Computed values

Experimentally, AuZn3 (Pm-3n) has a volume of 15.43 Å³/atom (diffraction). AuZn3 [Pm-3m] was studied in MS-PBEl, where its volume per atom equals 14.6 Å³/atom.
InAu2Sb [Pm] (+1.5% uniaxial strain along [010]) was studied in GGA-PBEsol, where its volume per atom equals 21.4 Å³/atom.
ordered Si0.1Ge0.9 [#119] (-1.6% [110] uniaxial strain) was studied in LDA, where its volume per atom equals 21.4 Å³/atom.
LiSrP [#187] (biaxially strained by +1.2% in the (11-20) plane) was studied in AM05, where its volume per atom equals 22.7 Å³/atom.
Within PET-OMAD-S (machine-learned potential), LiCu3 [Pm-3m] is found to have a volume per atom of 11.4 Å³/atom.
Ga2Al4InP7 [#8] was studied in HSE, where its volume per atom equals 21.2 Å³/atom.
Within r²SCAN, ordered AlP0.5Sb0.5 [#122] is found to have a volume per atom of 24.6 Å³/atom.
PdAl2 [#225] was studied in GGA-PBEsol, where its volume per atom equals 17.0 Å³/atom.
Within GGA-PBEsol, Mo2RhCo [#47] is found to have a volume per atom of 13.4 Å³/atom.
BiSbSe3 [P21/m] was studied in LDA, where its volume per atom equals 28.5 Å³/atom.
Sr4ZnCd [Cmmm] was studied in HSE, where its volume per atom equals 40.0 Å³/atom.
Within HSE, Ca2MgNP [#123] is found to have a volume per atom of 18.6 Å³/atom.
In experiments on SrPd5 (P6/mmm), the volume is 18.37 Å³/atom (diffraction). Within r2SCAN-L, SrPd5 [P6/mmm] is found to have a volume per atom of 19.0 Å³/atom.
In the lab, unstrained VPt3 (Pm-3m) shows a volume of 14.49 Å³/atom (diffraction). Within HSE, Cu3Au-type VPt3 (+1.5% [001] uniaxial strain) is found to have a volume per atom of 14.9 Å³/atom.
ScZrP2 [#166] was studied in LDA, where its volume per atom equals 17.6 Å³/atom.
In experiments on Ag3In (Pm-3m), the volume is 17.79 Å³/atom (diffraction). Within HSEsol, alpha′-Ag3In is found to have a volume per atom of 17.8 Å³/atom.
CrFeCoSi [F-43m] was studied in SevenNet-0 (machine-learned potential), where its volume per atom equals 11.3 Å³/atom.
C2Si3 [#8] was studied in GGA-PBEsol, where its volume per atom equals 11.7 Å³/atom.
SrLaZnIn [#216] was studied in MACE-MPA-0 (machine-learned potential), where its volume per atom equals 30.1 Å³/atom.
HPbSI [#12] was studied in optPBE-vdW, where its volume per atom equals 27.5 Å³/atom.
Pt5Au [#123] was studied in MACE-MPA-0 (machine-learned potential), where its volume per atom equals 16.1 Å³/atom.
CsTlI2 [#160] was studied in PET-MAD-S 1.6 (machine-learned potential), where its volume per atom equals 50.2 Å³/atom.
Measurements on unstrained NaBO2 (R-3c) find a volume of 11.08 Å³/atom (diffraction). sodium metaborate (NaBO2) [#36] (-3% [010] uniaxial strain) was studied in r²SCAN, where its volume per atom equals 13.0 Å³/atom.
Within GGA-PBEsol, La4Y2O9 [#156] is found to have a volume per atom of 15.1 Å³/atom.
ordered Sr0.5Ca1.5Cu [#99] was studied in OFR2, where its volume per atom equals 29.1 Å³/atom.
Within GGA-PBEsol, ordered AlAs0.2Sb0.8 [#160] (+1% [1-100] uniaxial strain) is found to have a volume per atom of 28.0 Å³/atom.
Within GGA-PBEsol, SrCaPt3Zn [#160] is found to have a volume per atom of 18.7 Å³/atom.
InAl2NP2 [#119] was studied in WC, where its volume per atom equals 17.7 Å³/atom.
Within LDA, La2NiSi3 [#25] is found to have a volume per atom of 20.0 Å³/atom.
W3Mo [P4/mmm] was studied in PET-OMAD-S (machine-learned potential), where its volume per atom equals 15.6 Å³/atom.
MoTaNbC3 [P-3m1] was studied in GGA-PBEsol, where its volume per atom equals 10.7 Å³/atom.
Within GGA-PBEsol, BeCdGe2As4 [#82] is found to have a volume per atom of 22.2 Å³/atom.